Simulation summary

With DFT-LDA, we obtain for the (1 1 0) surface plane of CoPdGeSi (P4mm) (film thickness 4.6 Å) (remark: doubtful: it includes the strain energy of another functional's geometry) a γ_surf of 1.40 J/m2.
Calculations on a sheet of V2CO2 (I-4m2) (1 layer) with PBE+D3(BJ) yield an energy of cleavage of 0.46 J/m2.
Calculations on NaSbSe2 (Fd-3m) with PBE+rVV10L (remark: doubtful: it includes the strain energy of another functional's geometry) yield an E_form of -0.64 eV atom⁻¹.
Calculations on a neutral Ge-on-Si antisite (site 1 of 2) in Si2CGe (Pmc2_1) (supercell size: 32 atoms) with DFT (PBE) yield a density of states N(E) averaged over approximately E_F ± 0.4 eV of 0.104 states/eV per atom.
Calculations on a sheet of Mo2WS3Te3 with DFT (PBE) (remark: doubtful: the cell and its end members may not have kept one structure) yield an enthalpy of mixing from the two-dimensional end members WSTe and MoSTe of the same structure type of -3.009 meV/atom.
Calculations on alpha-quartz GeO2 with RPBE (remark: doubtful: it includes the strain energy of another functional's geometry) yield an E_form of -1.31 eV atom⁻¹. Experimentally, GeO2 (P3221) has a formation enthalpy of -550 kJ/mol (298 K, thermochemical tables).
Calculations on Ga2AlBP4 (Pm) with r2SCAN meta-GGA yield a mixing enthalpy with respect to Pmc21 GaBP2 and Pmc21 GaAlP2 of 68.25 meV/atom.
With DFT (PBEsol), we obtain for the (001) surface of CrSi (P213) (6.8 Å film) (remark: doubtful) a γ_surf of 2.48 J/m2.
With DFT (PBE), we obtain for the (11-20) surface plane of Mg-Ti-Ni-Bi compound MgTiNi2Bi2 (R3m) (film thickness 8.6 Å) an E_vac − E_CBM of 3.71 eV.
Calculations on the (11-20) surface plane of InAl2N3 (indium aluminum nitride) (P3m1) (film thickness 9.8 Å) with BLYP (remark: doubtful: it includes the strain energy of another functional's geometry) yield a γ_surf of 1.25 J/m2.
Calculations on the (1 0 0) surface plane of tetragonal LaVO4 (I4_1/amd) (film thickness 3.8 Å) with DFT (PBEsol) (remark: doubtful: it includes the strain energy of another functional's geometry) yield a γ_surf of 0.52 J/m2.
Calculations on the (11-20) surface plane of Ga2S3 (gallium sulfide) (R-3c) (film thickness 6.2 Å) with PW91 yield an ionisation energy of 6.22 eV.
With HSE06@PBE, we obtain for a sheet of HfSSe (P21/m) (3 layers) an E_vac − E_CBM of 4.71 eV.
With DFT (PBEsol), we obtain for a neutral Al vacancy in ScIn2Al3N6 (scandium indium aluminum nitride) (P31m) (36-atom supercell, referenced to the pure elements) a formation energy E_f of 8.97 eV.
Calculations on W3MoS5Te3 (Pm) with DFT (PBE) (remark: doubtful) yield a CBM effective mass of 0.73 mₑ.
With DFT (PBEsol), we obtain for AlTaO4 (aluminum tantalum oxide) (C2/m) a shortest interatomic distance of 1.814 Å.